Ga2TeS2 (space group I4_1md, tetragonal) was studied in r2SCAN+rVV10, where its magnetic moment equals 0.0 μB per atom. Hf3Os3Si2As (space group P-6, hexagonal) was studied in r2SCAN, where its formation energy equals -0.9 eV per atom. the gadolinium gold scandium oxide Gd2AuScO6 (space group P-1, triclinic) was studied in r2SCAN, where its density equals 8.18 g/cm³, its energy above competing phases equals 24 meV/atom and its cohesive energy equals 6.16 eV/atom. MnPd2F7 (space group P21) was studied in r2SCAN+U, where its density equals 5.07 g/cm³. Within r2SCAN+U, Na3Mn2Sb3O12 (space group P1) is found to have a formation energy of -1.9 eV per atom. Within r2SCAN, FeThTe3 (space group Cmcm) is found to have a volume of 28 Å³ per atom. Within r2SCAN, the Li-Th-Pt compound LiTh6Pt3 (space group P6_3mc, hexagonal) (without spin polarization) is found to have a density of 11.82 g/cm³, a cohesive energy of 6.05 eV/atom and a states at Fermi level of 1.12 per eV per atom. KTaS3 (space group Cmc21) was studied in HSE06, where its magnetic moment equals 0.0 μB per atom. Within PBEsol, the cesium arsenide Cs3As7 (space group P2_1/m, monoclinic) is found to have a volume of 38 Å³ per atom. Experimentally, Cs3As7 (Pbca) has a volume of 36.98 Å³/atom (diffraction). Within r2SCAN, the yttrium nickel boride YNiB2 (space group Cmcm, orthorhombic) is found to have a bulk modulus of 175 GPa. defect chalcopyrite CdAl2Te4 (space group I-4) was studied in HSE06, where its theoretical least direct gap equals 2.57 eV. Within r2SCAN, the La-Au-Al compound La2Au3Al5 (space group Ibam, orthorhombic) is found to have a theoretical band gap of 0.0 eV.